HSE06@PBE predicts that a (10-10)-oriented surface of TeZn (P63mc) (11.1 Å thin film) has a theoretical lowest direct band-gap energy E_dir of 2.172 eV. When bulk TeZn (F-43m) is measured, the band gap is 2.26 eV (298 K).

HSE06 predicts that a (100)-oriented surface of AsNb (I41md) (3.4 Å thin film) has a theoretical lowest direct band-gap energy E_dir of 0.169 eV.

HSE06 predicts that O4ScTa (P-1) has a theoretical lowest direct band-gap energy E_dir of 5.134 eV.

HSE06@PBE gives 2H-GaS a theoretical lowest direct band-gap energy E_dir of 2.448 eV. As measured, GaS (P63/mmc) has a smallest direct gap of 3.05 eV (hexagonal).

PBE gives a (001)-oriented surface of MgO (Fm-3m) (12.6 Å thin film) a theoretical lowest direct band-gap energy E_dir of 3.744 eV. Measurements on bulk MgO (Fm-3m) find a band gap of 7.7 eV (direct, optical).

r2SCAN predicts that a (110)-oriented surface of SSeSn (Imma) (13.3 Å thin film) has a theoretical lowest direct band-gap energy E_dir of 0.768 eV.

LDA predicts that a (100)-oriented surface of rutile O2Sn (7.2 Å thin film) has a theoretical lowest direct band-gap energy E_dir of 1.591 eV. Experimentally, O2Sn (P42/mnm) has a band gap of 3.7 eV (n-type).

HSE06@PBE predicts that the (100) surface of SiGeO4 (P-421m) (6.5 Å film) has a theoretical lowest direct band-gap energy E_dir of 4.666 eV.

GLLB-SC gives a (001)-oriented surface of ferruccite (BF4Na) (3.5 Å thin film) a theoretical lowest direct band-gap energy E_dir of 15.75 eV.

PBEsol predicts that a (100)-oriented surface of Br3CsSr (Pnma) (4.2 Å thin film) has a theoretical lowest direct band-gap energy E_dir of 3.812 eV.

HSE03 predicts that the (101) surface of TlSe (I4/mcm) (5.2 Å film) (remark: doubtful: the cells may differ in a second way, such as a distortion that only some of them made, so their differences needn't come from the stated change) has a theoretical lowest direct band-gap energy E_dir of 1.646 eV. Measurements on bulk TlSe (I4/mcm) find a smallest direct gap of 0.99 eV (in the basal plane, polarised optical measurement).

PBEsol gives a (111)-oriented surface of vacancy-ordered double perovskite Cl6PdRb2 (5.7 Å thin film) a theoretical lowest direct band-gap energy E_dir of 1.564 eV.

PBEsol predicts that a (010)-oriented surface of C3Ge5 (Cm) (5.0 Å thin film) has a theoretical lowest direct band-gap energy E_dir of 0.664 eV.

PBE gives a (110)-oriented surface of beta-cristobalite O2Si (I-42d) (12.5 Å thin film) a theoretical lowest direct band-gap energy E_dir of 3.719 eV. As measured, bulk O2Si (P42/mnm) has an optical gap of 8.75 eV (single crystal, 290 K, optical absorption threshold).

PBEsol predicts that the (11-20) surface of SnSiGe2 (P3m1) (6.2 Å film, hydrogen-capped) has a theoretical lowest direct band-gap energy E_dir of 2.013 eV.

PBE predicts that a (110)-oriented surface of zinc-blende InP (8.4 Å thin film) has a theoretical lowest direct band-gap energy E_dir of 1.219 eV. In experiments on bulk InP (zincblende, F-43m), the band gap is 1.42 eV (direct).

PBE0@PBE gives the (100) surface of HfO2 (Pca21) (5.3 Å film) a theoretical lowest direct band-gap energy E_dir of 6.634 eV. In experiments on bulk HfO2 (monoclinic, P21/c), the smallest direct gap is 5.61 eV (powder, 300 K, diffuse reflectance).

HSE06@PBE gives ordered Si0.5Sn0.5 (P63mc) a theoretical lowest direct band-gap energy E_dir of 0.682 eV.

r2SCAN gives a (11-20)-oriented surface of ordered YSc0.5Ga0.5N2 (R3m) (4.9 Å thin film) a theoretical lowest direct band-gap energy E_dir of 1.180 eV.

PBEsol gives a (001)-oriented surface of InS2Se2Ta (P21/c) (12.7 Å thin film) a theoretical lowest direct band-gap energy E_dir of 0.454 eV.

PBE predicts that a (11-20)-oriented surface of C2SiZr (P63mc) (6.6 Å thin film) (remark: doubtful: the cells may differ in a second way, such as a distortion that only some of them made, so their differences needn't come from the stated change) has a theoretical lowest direct band-gap energy E_dir of 0.937 eV.

PBE0@PBE predicts that the (10-10) surface of wurtzite CdS (P63mc) (3.6 Å film) has a theoretical lowest direct band-gap energy E_dir of 3.655 eV. When bulk CdS (P63mc) is measured, the band gap is 2.53 eV (298 K).

HSE06@PBE gives a nanosheet of As2O3 (P21/c) (1L) a theoretical lowest direct band-gap energy E_dir of 5.188 eV. Experimentally, bulk As2O3 (monoclinic, P21/c) has a band gap of 4.0 eV.

HSE06 predicts that a (110)-oriented surface of PbSnTe2 (P4/mmm) (9.5 Å thin film) has a theoretical lowest direct band-gap energy E_dir of 0.722 eV.